{"formula": "ZrTe3", "sg": "P21/m", "xc": "HSE06", "theoretical band gap [eV]": 0.00, "experimental value": "band gap 0 eV (monoclinic, a metal, no gap)"}
{"formula": "thallium lead telluride Tl4PbTe3", "sg": "I4/mcm", "case": "+2.25% biaxial strain in (001), no Poisson relaxation", "xc": "PBE0", "theoretical band gap [eV]": 1.29, "experimental value": "unstrained Tl4PbTe3 (tetragonal, I4/mcm): band gap 0.19 eV (single crystal, ellipsometry / UV-vis diffuse reflectance)"}